Calculated properties

HfZrZn12In2 in I4/mmm
functional: rMS-RPBEl
electronic density of states near the Fermi level (within about 0.4 eV): 0.424 states/eV per atom

NbSn2PtTe8 in P3m1
functional: r²SCAN+rVV10
electronic density of states near the Fermi level (within about 0.4 eV): 0.513 states/eV per atom

KCoF3 in P4/mmm, no. 123
functional: LDA
electronic density of states near the Fermi level (within about 0.4 eV): 0.707 states/eV per atom
highest spin moment of any atom: 2.496 μ_B
measured: ordered moment 3.33 μB (powder, for Co, neutron diffraction)

TiNbNi2Cu in Ama2
functional: r²SCAN+rVV10
electronic density of states near the Fermi level (within about 0.4 eV): 0.793 states/eV per atom

La5Nb2O12 in C2/m, no. 12, under uniaxial strain of +1.5% in the [100] direction
functional: vdW-DF-cx
electronic density of states near the Fermi level (within about 0.4 eV): 0.111 states/eV per atom

AgPSe in Pnma, -1.6% biaxial strain in the (001) plane
functional: r2SCAN
electronic density of states near the Fermi level (within about 0.4 eV): 0.106 states/eV per atom
E_strain: 2.608 meV atom⁻¹
average in-plane normal stress (+ tensile, − compressive): -1.143 GPa

Ca8Pd6CuAg in Fmm2, no. 42, (100) plane strained biaxially by -1.5%
functional: vdW-DF
electronic density of states near the Fermi level (within about 0.4 eV): 0.379 states/eV per atom

Hf3NbO8 in Cmmm, no. 65, under uniaxial strain of +2% in the [001] direction
functional: HSE06
remark: doubtful: a missing or small moment may come from starting with too little spin, or none
electronic density of states near the Fermi level (within about 0.4 eV): 0.250 states/eV per atom

Ge5Si7C4 in Pm, at 15 GPa
functional: revTPSS
electronic density of states near the Fermi level (within about 0.4 eV): 0.114 states/eV per atom

V3CoGaTe8 in R3m, no. 160
functional: PBEsol
remark: doubtful: the cell's symmetry or starting geometry may have kept it from a lower structure
electronic density of states near the Fermi level (within about 0.4 eV): 0.551 states/eV per atom
electron spin polarization in an energy window around EF: 17.33 %
highest spin moment of any atom: 1.386 μ_B

PI5 in P4/nmm, no. 129, at p = 2 GPa
functional: rev-vdW-DF2
remark: doubtful
electronic density of states near the Fermi level (within about 0.4 eV): 0.689 states/eV per atom

CV2 in Pbcn, no. 60, under uniaxial strain of +2% in the [100] direction
functional: PBEsol
electronic density of states near the Fermi level (within about 0.4 eV): 0.676 states/eV per atom
E_strain: 3.809 meV atom⁻¹
axial stress under uniaxial loading (tensile positive): 6.186 GPa